With HSE06@PBE, we obtain for BaCdAs2O7 [#2] a computed electronic band gap of 4.38 eV. Calculations on the (110) surface of KNaSe [F-43m] (12.9 Å film) with HSE06@PBE yield a computed electronic band gap of 2.67 eV. With HSE06@PBE, we obtain for a nanosheet of WMoSe4 [#51] (thickness of 3 layers) a computed electronic band gap of 1.42 eV. In the lab, Mo0.5W0.5Se2 (monolayer, P63/mmc) shows an optical gap of 1.57 eV (monolayer, 300 K, photoluminescence). With GW (G₀W₀@PBE), we obtain for HfZr2TiO8 [#111] a computed electronic band gap of 5.20 eV. Calculations on α-Cr(111) (4.1 Å thick film) with WC yield a computed electronic band gap of 0.00 eV. Experimentally, bulk Cr (bcc, Im-3m) has a band gap of 0 eV (a metal, no gap). Calculations on a nanosheet of PbSnBr4 [#12] (layer number N = 1) with LDA yield a computed electronic band gap of 2.13 eV. With PBEsol, we obtain for NiAl5(001) [#10] (6.5 Å thick film) a computed electronic band gap of 0.00 eV. Calculations on a (100) film of Fe3C (about 8 Å thick, with Os for the outermost Fe) with PBE yield a computed electronic band gap of 0.00 eV. Calculations on Sc6YGaN8 [#2] with PBEsol (remark: doubtful: it relaxed to a cell whose proportions differ from the given one's by over 8%) yield a computed electronic band gap of 0.20 eV. With r²SCAN, we obtain for InGaAlN3 [#4] a computed electronic band gap of 2.13 eV. With HSE06@PBE, we obtain for a nanosheet of hexagonal MoTe2 (thickness of 4 layers) a computed electronic band gap of 1.22 eV. Experiment gives MoTe2 (2H, P63/mmc) an optical gap of 0.96 eV (few layers, film, 3 layers, 8 K, FTIR transmittance). Calculations on antifluorite Li2S(111) [#225] (16.4 Å thick film) with LDA yield a computed electronic band gap of 3.37 eV. Calculations on InGaAlAs3 [#156] with HSE06 yield a computed electronic band gap of 0.75 eV. Calculations on the (010) surface of γ-Y2Si2O7 [P21/c] (10.8 Å film) with HSE06@PBE yield a computed electronic band gap of 5.90 eV. Calculations on H4AsF [#36] with LDA yield a computed electronic band gap of 4.75 eV. Calculations on the (11-20) surface of Ge3SSeTe [P3m1] (7.9 Å film) with PBEsol yield a computed electronic band gap of 0.78 eV.